DFT results

| formula | space group | measured | method | shear modulus (isotropic average) [GPa] | E (polycrystalline average) [GPa] | Poisson's ratio (polycrystalline average) | elastic tensor component C11 [GPa] | elastic tensor component C12 [GPa] | elastic tensor component C13 [GPa] |
|---|---|---|---|---|---|---|---|---|---|
| brownmillerite-type dicalcium ferrite | - | - | vdW-DF3-opt2 | 49.8 | 132 | 0.328 | 185 | 94.4 | 91.4 |
| CeS (cerium monosulfide) | Fm-3m | - | vdW-DF2 | 40.1 | 98.8 | 0.232 | 160 | 12.0 | 12.0 |
| K2Cd(CN)4 (potassium tetracyanocadmate) | Fd-3m | - | RPBE | 3.52 | 9.65 | 0.371 | 17.7 | 9.9 | 9.9 |
| BFeO4Pb | Pnma | - | LAK | 39.9 | 102 | 0.282 | 75.8 | 40.1 | 73.8 |
| AlSb (aluminum antimonide) | - | shear modulus = 32.5 GPa (isotropic average), Young's modulus = 83 GPa (polycrystal, 298 K), Poisson's ratio = 0.268 (isotropic average of measured elastic constants), C11 = 87.69 GPa (single crystal, 298 K), C12 = 43.4 GPa (single crystal, 300 K) | r2SCAN0 | 35.1 | 88.1 | 0.255 | 92.7 | 43.5 | 43.5 |
| half-Heusler TiNiSn | F-43m | shear modulus = 67.5 GPa (half-Heusler, isotropic polycrystal, printed as c44, RUS), Young's modulus = 171.6 GPa (half-Heusler, polycrystal, RUS), Poisson's ratio = 0.271 (half-Heusler, polycrystal, RUS) | revPBE+D3 | 76.8 | 195 | 0.268 | 250 | 84.7 | 84.7 |
| monoclinic zirconia | P2_1/c | shear modulus = 97 GPa (baddeleyite), Young's modulus = 240 GPa (monoclinic, ceramic), Poisson's ratio = 0.3 (monoclinic, ceramic) | revPBE+D3 | 87.3 | 220 | 0.259 | 280 | 154 | 64.0 |
| rock-salt RbI | Fm-3m | shear modulus = 5 GPa, Young's modulus = 13.04 GPa (NaCl structure, polycrystal, 298 K, Voigt-Reuss-Hill average of single-crystal constants, from single-crystal elastic constants), Poisson's ratio = 0.303 (isotropic average of measured elastic constants), C11 = 25.83 GPa (NaCl structure, single crystal, 298 K, adiabatic, ultrasonic), C12 = 3.82 GPa (cubic, single crystal, 300 K) | BLYP | 4.52 | 11.4 | 0.262 | 17.6 | 3.2 | 3.2 |
| jadarite B3HLiNaO8Si | - | - | RPBE | 33.6 | 81.8 | 0.215 | 116 | 21.1 | 9.1 |
| blue gold (AuIn2) | - | - | vdW-DF2 | 7.36 | 20.1 | 0.370 | 36.8 | 20.2 | 20.2 |
| Eu3Fe5O12 | Ia-3d | shear modulus = 74.5 GPa (garnet, 298 K, Hill average of single-crystal stiffnesses), Young's modulus = 192.6 GPa (garnet, 298 K, Hill average of single-crystal stiffnesses), Poisson's ratio = 0.293 (garnet, 298 K, Hill average of single-crystal stiffnesses), C11 = 251 GPa (garnet), C12 = 107 GPa (garnet, single crystal, 300 K) | B3LYP | 74.7 | 192 | 0.286 | 252 | 98.6 | 98.6 |
| Cu3SbSe4 | I-42m | shear modulus = 19 GPa (298 K), Young's modulus = 53 GPa (298 K), Poisson's ratio = 0.3 (polycrystal, 96.6% dense, 295 K, from measured sound velocities) | optB86b-vdW | 19.1 | 51.9 | 0.363 | 79.9 | 55.3 | 54.8 |